With CHGNet 0.3.0+D3(BJ) (machine-learned potential), we obtain for CuSeO3 (P-1, triclinic) (P = 4 GPa) (remark: not the ground state) a cell volume per atom of 12 Å3/atom. Measurements on CuSeO3 (P21/c) at ambient pressure find a volume of 13.36 Å³/atom (diffraction). With r²SCAN, we obtain for ordered Bi2AsSe1.5S0.5 (Cm, monoclinic) a cell volume per atom of 28 Å3/atom. Calculations on In2C3N6 (C2/m) (-1.5% uniaxial strain along [100]) with HSE yield a cell volume per atom of 12 Å3/atom. Calculations on barium tantalum niobium fluoride (BaTaNbF6) (P312, trigonal) with PET-MAD-S 1.6 (machine-learned potential) yield a cell volume per atom of 15 Å3/atom. With PET-OMat-S (machine-learned potential), we obtain for Cu2RhAl3 (Cmmm) a cell volume per atom of 13 Å3/atom. With TM, we obtain for the Fe-Co-Ir compound Fe2CoIr6 (P-31m, trigonal) ((0001) in-plane biaxial strain of +4.5%) a cell volume per atom of 14 Å3/atom. With AM05, we obtain for the Zr-Pd-Ag compound Zr2Pd3Ag (P4mm, tetragonal) a cell volume per atom of 17 Å3/atom. With HSE, we obtain for Mg3Nb2O8 (C2/m) (-1.5% uniaxial strain along [001]) a cell volume per atom of 12 Å3/atom. Calculations on Cd2SrO3 (P-3m1) with GGA-PBEsol yield a cell volume per atom of 14 Å3/atom. Calculations on Al4N3P (Pm, monoclinic) with PET-OMAD-S (machine-learned potential) yield a cell volume per atom of 13 Å3/atom. Calculations on the Sc-Pd-Hg compound Sc4PdHg (P4/mmm, tetragonal) with TM yield a cell volume per atom of 21 Å3/atom. With MACE-MPA-0 (machine-learned potential), we obtain for sodium dysprosium sulfide (NaDyS2) (R-3m, rhombohedral) ((11-20) in-plane biaxial strain of -2%) a cell volume per atom of 22 Å3/atom.